Simulation summary

- Ni$_{2}$CuCoFe$_{4}$ (space group P4/mmm, #123), 2/2 superlattice: DFT-PBE density of states within about 0.4 eV of the Fermi level 0.964 states/eV per atom, spin polarisation near the Fermi level -48.82 %, largest spin moment on one atom 2.646 μB
- SnZrSe$_{2}$S$_{2}$ (space group Cm, #8), 1/1 superlattice: r2SCAN+D3(BJ) density of states within about 0.4 eV of the Fermi level 0.111 states/eV per atom
- NbZrCN (space group P4/mmm, #123), 3/3 superlattice: DFT-PBE density of states within about 0.4 eV of the Fermi level 0.387 states/eV per atom
- Fe2MnCoB4 (space group Pm), 1 + 1 superlattice: DFT-PBEsol density of states within about 0.4 eV of the Fermi level 0.701 states/eV per atom, spin polarisation near the Fermi level -50.79 %, largest spin moment on one atom 1.536 μB
- ordered Ba$_{0.5}$Sr$_{0.5}$PtAs (space group P$\bar{6}$m2, #187), 2/2 superlattice: DFT (LDA) (remark: doubtful: differences from other cells or methods may come from unequal k-meshes, smearings or other settings) density of states within about 0.4 eV of the Fermi level 0.564 states/eV per atom
- Zr$_{2}$N (space group P4$_{2}$/mnm, #136): r2SCAN+rVV10 density of states within about 0.4 eV of the Fermi level 0.447 states/eV per atom
- AlMgIr$_{2}$Y$_{2}$ (space group Pmma, #51), 2/2 superlattice: WC density of states within about 0.4 eV of the Fermi level 0.645 states/eV per atom
- C15 HfZn2 (space group Fd-3m): DFT-PBEsol (remark: doubtful: the average over energy may be far from the value at the Fermi level itself, and can even change the other way) density of states within about 0.4 eV of the Fermi level 0.891 states/eV per atom
- Co$_{2}$NiMnY$_{2}$ (space group Pmma, #51), 1/1 superlattice: DFT-PBEsol density of states within about 0.4 eV of the Fermi level 1.088 states/eV per atom, spin polarisation near the Fermi level -12.83 %, largest spin moment on one atom 2.112 μB
- WTiC (space group P3m1, #156): DFT (LDA) density of states within about 0.4 eV of the Fermi level 0.478 states/eV per atom
- NiCuPt$_{4}$Fe$_{2}$ (space group P4/mmm, #123), 1/1 superlattice: PW91 (remark: not the ground state) density of states within about 0.4 eV of the Fermi level 0.824 states/eV per atom, spin polarisation near the Fermi level -53.61 %, largest spin moment on one atom 3.245 μB
- PtCo$_{2}$Ir (space group C2/m, #12): DFT-PBEsol density of states within about 0.4 eV of the Fermi level 1.287 states/eV per atom, spin polarisation near the Fermi level -29.01 %, largest spin moment on one atom 1.728 μB
- SnTaBa$_{2}$O$_{6}$ (space group P4/mmm, #123): SCAN density of states within about 0.4 eV of the Fermi level 0.142 states/eV per atom
- L10 PtFe (space group P4/mmm): DFT-PBE density of states within about 0.4 eV of the Fermi level 0.758 states/eV per atom, spin polarisation near the Fermi level -40.85 %, largest spin moment on one atom 2.944 μB [measured: ordered moment 2.8 μB (for Fe, by neutron diffraction, on a bulk sample)]
- ordered Mo$_{0.5}$W$_{0.5}$Re$_{3}$ (space group P$\bar{6}$m2, #187), 2/2 superlattice: DFT (LDA) density of states within about 0.4 eV of the Fermi level 0.985 states/eV per atom
- Ti2TaNbCu4 (space group P4/mmm): DFT-r2SCAN (remark: doubtful) density of states within about 0.4 eV of the Fermi level 0.944 states/eV per atom
- Al$_{2}$VTaSc$_{2}$As$_{2}$ (space group Pm, #6), 1/1 superlattice: DFT-PBEsol density of states within about 0.4 eV of the Fermi level 0.477 states/eV per atom
- rutile VO$_{2}$ (space group P4$_{2}$/mnm, #136): DFT-r2SCAN density of states within about 0.4 eV of the Fermi level 0.454 states/eV per atom, spin polarisation near the Fermi level 99.30 %, largest spin moment on one atom 1.115 μB
- AuPd2 (space group P-3m1): DFT (LDA) density of states within about 0.4 eV of the Fermi level 1.049 states/eV per atom
- NbTa$_{2}$N$_{3}$ (space group P$\bar{6}$, #174): DFT-PBEsol density of states within about 0.4 eV of the Fermi level 0.119 states/eV per atom
- Sn$_{4}$CuAgNi$_{2}$ (space group P2/m, #10): PW91 density of states within about 0.4 eV of the Fermi level 0.414 states/eV per atom
- MoWSi2C4 (space group P3m1), 1 + 1 superlattice: DFT-r2SCAN density of states within about 0.4 eV of the Fermi level 0.391 states/eV per atom
- ZrWGe2Si2 (space group Amm2): PBE+SOC density of states within about 0.4 eV of the Fermi level 0.360 states/eV per atom
- AuCuSn2 (space group Pmma): DFT-PBE density of states within about 0.4 eV of the Fermi level 0.372 states/eV per atom